Simulation summary

compound; symmetry; measured; functional; cell volume per atom [Å^3/atom]
rhombohedral Be3ScO3F3; R3; -; HSE06; 9.3
cubic Fe9Co4Si3; Fm-3m; -; r²SCAN; 11.1
trirutile LiNiFeF6; P4_2nm; -; r²SCAN; 10.8
cubic CeS; Fm-3m; volume 24.11 Å³/atom (diffraction); PBE; 23.0
orthorhombic LiSiON; Pmn2_1; -; r²SCAN; 9.7
LaPtGe2; Cmcm; -; r²SCAN; 21.2
monoclinic Na2FeVO4; P2/m; -; r2SCAN+U; 10.5
orthorhombic TiCrB8; Pmmm; -; r²SCAN; 8.0
orthorhombic ScBeC2; Amm2; -; r²SCAN; 9.8
orthorhombic BaYAgTe3; Cmcm; volume 31.42 Å³/atom (diffraction); optB86b-vdW; 31.6
orthorhombic Mo9P; Cmcm; -; PBE; 15.4
orthorhombic BaZnOTe; Cmcm; -; HSE06; 23.7
hexagonal YCuSi; P-62m; YCuSi (P63/mmc): volume 18.49 Å³/atom (diffraction); PBE; 18.1
hexagonal NaZn4Sb3; P6_3/mmc; volume 24.94 Å³/atom (295 K, diffraction); r2SCAN+rVV10; 24.3
orthorhombic UCoSi; Pnma; -; r²SCAN; 16.5
rhombohedral Cs4BiSbCl12; R3m; -; r2SCAN+rVV10; 31.6
Cs3OCl; R-3; Cs3OCl (Pnma): volume 34.30 Å³/atom (diffraction); r²SCAN; 38.6
NbRhGe; Pnma; -; r²SCAN; 15.4
monoclinic Ra3N2(CN2)2; C2/m; -; r²SCAN; 20.9
ferruccite (NaBF4); -; volume 12.11 Å³/atom (diffraction); PBE0; 12.3
tetragonal Ag2Fe3O2F7; P4/mmm; -; r2SCAN+U; 12.8
BaSrMn3As4; Amm2; -; r²SCAN; 23.5
tetragonal NaAgBr2; P4/mmm; -; r²SCAN; 25.0
hexagonal KVBr3; P6_3/mmc; -; r²SCAN; 29.6